First-principles data

Task: estimate the r²SCAN result for monoclinic Li₃Cd₂SbO₆ [C2/m, no. 12].
Answer: average volume per atom 10.9 Å³ per atom

Q: What does r²SCAN give for La2ScPdGa [Cmmm]?
A: The average volume per atom is 26.1 Å³ per atom.

Task: estimate the HSE06+D3 result for rhombohedral ZnAlPSe [R3m, no. 160].
Answer: average volume per atom 20.9 Å³ per atom

Q: What does PBEsol give for orthorhombic Na₂TaAs₂ [Ibam, no. 72]?
A: The average volume per atom is 25.3 Å³ per atom.

Task: estimate the r²SCAN result for triclinic Rb₄Ba₄TiNb₂WO₁₅(O₂) [P1, no. 1].
Answer: average volume per atom 18.4 Å³ per atom

Q: What does r2SCAN+rVV10 give for YAsTe [Pnma]?
A: The average volume per atom is 25.1 Å³ per atom.

Q: What does r²SCAN give for cubic Zn₂Si₃O₈ [P4₃32, no. 212]?
A: The average volume per atom is 9.5 Å³ per atom.

Q: What does r2SCAN+rVV10 give for orthorhombic NaIn₂SbN₄ [Pmn2₁, no. 31]?
A: The average volume per atom is 15.4 Å³ per atom.

Task: estimate the r²SCAN result for tetragonal Ta₃Cd [P4/nmm, no. 129].
Answer: average volume per atom 18.8 Å³ per atom

Q: What does r²SCAN give for CsSbSe2 [P-3m1]?
A: The average volume per atom is 45.6 Å³ per atom.
In the lab, CsSbSe2 (P21/c) shows a volume of 35.65 Å³/atom (diffraction).

Task: estimate the revTPSS result for monoclinic Rh₃PtGe₄ [Pm, no. 6].
Answer: average volume per atom 15.1 Å³ per atom

Q: What does r2SCAN+U give for monoclinic Na₂CaLa₂V₃O₁₃ [P2₁/m, no. 11]?
A: The average volume per atom is 14.6 Å³ per atom.